Simulation summary

Within r²SCAN0, ZrSnO4 (Pnc2, orthorhombic) is found to have a computed direct band gap of 5.974 eV.
ZrTeO4 (Cmmm, orthorhombic) was studied in PBEsol (remark: without LO-TO splitting), where its highest-frequency Γ mode without LO–TO splitting equals 680 1/cm.
Within PBEsol+D3(BJ), cubic AlP is found to have a harmonic mean of the directional hole effective masses of 0.349 m0.
CdHgZn2S4 (P3m1, trigonal) ((10-10) in-plane biaxial strain of -1%) was studied in SevenNet-l3i5+D3(BJ) (machine-learned potential), where its cell volume per atom equals 22.3 Å3/atom.
Cs2CdSnBr5Cl (Amm2) (at 6 GPa) was studied in SevenNet-0 (machine-learned potential), where its cell volume per atom equals 31.3 Å3/atom.
AgSbOTe (P3m1, trigonal) was studied in PBE+D3(BJ), where its cell volume per atom equals 21.2 Å3/atom.
MgCdAl4O8 (F-43m, cubic) ((001) in-plane biaxial strain of -1.5%) was studied in SevenNet-0 (machine-learned potential), where its cell volume per atom equals 10.2 Å3/atom.
Within PBE+D3(BJ), WS2 (P63/mmc, hexagonal) ((0001) in-plane biaxial strain of +4.5%) is found to have an a-axis length of 3.296 Å, a length of lattice vector c of 11.96 Å, a density ρ of 7.318 g cm⁻³, an average nearest-neighbor distance ⟨dNN⟩ of 2.440 Å, a shortest bond length from W to its first coordination sphere of 2.440 Å and a longest center-to-vertex distance in the W coordination polyhedron of 2.440 Å. Experiment gives unstrained WS2 (C7, P63/mmc) a density of 7.5 g/cm³. Experiment gives unstrained WS2 (tungstenite, P63/mmc) a = 3.154, c = 12.362 Å.
B3 BeTe was studied in PBE, where its mean clamped-ion dielectric constant equals 7.482, its static refractive index n(0) averaged over directions equals 2.735 and its optical birefringence (extraordinary minus ordinary) equals 0.000. When it is measured, the electronic permittivity is 6.9 and the refractive index is 2.65 (at 589 nm).
Sr2PbTi3O9 (P4/mmm, tetragonal) ((001) in-plane biaxial strain of +0.5%) was studied in r2SCAN, where its ε⊥ (normal to the (001) plane) equals -0.334 %.
Within WC, Fe3PdNi2 (C2/m) (-2% biaxial strain in the (001) plane) is found to have an electronic density of states near the Fermi level (within about 0.2 eV) of 0.792 states/eV per atom, a spin polarization ratio near the Fermi energy of -58.48 % and a maximum local spin moment of 2.747 μB.
Within r2SCAN, CaN2 (I4/mmm) is found to have a minimum optical phonon frequency ω_min at the Γ point (imaginary modes negative) of 282.4 1/cm.
Within LDA, PtZnGe2 (P-3m1, trigonal) is found to have a density ρ of 9.791 g cm⁻³, an average nearest-neighbor distance ⟨dNN⟩ of 2.539 Å, an a-axis length of 3.963 Å, a length of lattice vector c of 5.060 Å and a mean Ge-site bond distance (CN = 6) of 2.617 Å.
Within MACE-MPA-0 (machine-learned potential), ordered MnS0.5Te0.5 (R-3m, rhombohedral) is found to have a cell volume per atom of 19.9 Å3/atom.
TaWSe4 (P-6m2) was studied in LDA, where its electronic density of states near the Fermi level (within about 0.2 eV) equals 0.444 states/eV per atom.
Within PBEsol, Nb (Im-3m) is found to have a C44 of 18.50 GPa. When it is measured, the C44 is 28.73 GPa (bcc, single crystal, 300 K).
Within PBEsol, Mg3CdCu4O8 (Pm, monoclinic) is found to have an electronic density of states near the Fermi level (within about 0.4 eV) of 0.629 states/eV per atom, a spin polarization ratio near the Fermi energy of -9.05 % and a maximum local spin moment of 0.285 μB.
Sn2GePb7 (Imm2, orthorhombic) was studied in PET-OMat-S (machine-learned potential), where its ΔEf equals 0.24 eV atom⁻¹.
Within PBEsol, α-Ti (P63/mmc) is found to have a minimum optical phonon frequency ω_min at the Γ point (imaginary modes negative) of 123.0 1/cm.
TiTaFe6 (P63/mmc, hexagonal) was studied in PBE, where its cell volume per atom equals 12.7 Å3/atom.
Ga3Al2As4P (R3m, rhombohedral) was studied in GFN1-xTB (tight binding), where its modulus of rigidity (Hill average) equals 30.32 GPa, its polycrystalline Young's modulus (Hill) equals 77.97 GPa, its C11 equals 105.8 GPa, its C12 equals 40.84 GPa, its C13 equals 35.06 GPa and its C33 equals 112.5 GPa.
TiTaNbCo9 (Amm2) (+2% uniaxial strain along [100]) was studied in TPSS (remark: doubtful), where its net magnetic moment μ equals 0.51 μB per atom.
ordered In0.5Ga0.5Sb (P3m1, trigonal) (external pressure of 1.5 GPa) was studied in PBEsol, where its cell volume per atom equals 30.6 Å3/atom.
MnPt4 (I4/mmm, tetragonal) was studied in PBE, where its net magnetic moment μ equals 0.77 μB per atom.
ordered ZnS0.5Se0.5 (Cm, monoclinic) was studied in PBE, where its ΔEf equals -0.79 eV atom⁻¹.
Within PET-OMat-S (machine-learned potential), monoclinic ZrO2 (P21/c, monoclinic) ((010) in-plane biaxial strain of -1.5%) is found to have a cell volume per atom of 11.8 Å3/atom. Measurements on unstrained ZrO2 (P21/c) find a volume of 11.88 Å³/atom (diffraction).
SrTiO3 (P63/mmc, hexagonal) was studied in PBE, where its computed bandgap energy equals 1.81 eV. In experiments on SrTiO3 (Pm-3m), the band gap is 3.2 eV (bulk).
Within PBE, cubic GaP is found to have a mean clamped-ion dielectric constant of 10.68, a static refractive index n(0) averaged over directions of 3.268 and an optical birefringence (extraordinary minus ordinary) of 0.000. As measured, it has an electronic permittivity of 9.08 and a refractive index of 3.37 (sphalerite).
PdAuSn2 (P-3m1, trigonal) was studied in PBEsol, where its a-axis length equals 4.160 Å, its length of lattice vector c equals 5.590 Å, its density ρ equals 10.72 g cm⁻³, its average nearest-neighbor distance ⟨dNN⟩ equals 2.752 Å, its shortest bond length from Pd to its first coordination sphere equals 2.738 Å and its longest center-to-vertex distance in the Pd coordination polyhedron equals 2.795 Å.
Within PBE, ZrGeO4 (Cmmm, orthorhombic) is found to have a minimum optical phonon frequency ω_min at the Γ point (imaginary modes negative) of 115.5 1/cm.
BaLa2FeO5 (P4/mbm, tetragonal) was studied in PBE+U, where its a-axis length equals 6.908 Å and its length of lattice vector c equals 6.003 Å.
ordered W0.5Mo0.5Te2 (P-6m2, hexagonal) ((0001) in-plane biaxial strain of +1%) was studied in optB88-vdW, where its cell volume per atom equals 27.3 Å3/atom.